AM05 run on α-quartz silica in P3221, uniaxial strain ε = -2% along [0001] finished: atomic volume = 12.2 Å³ per atom [experiment: unstrained SiO2 (P3221): volume 12.56 Å³/atom (298 K, diffraction)]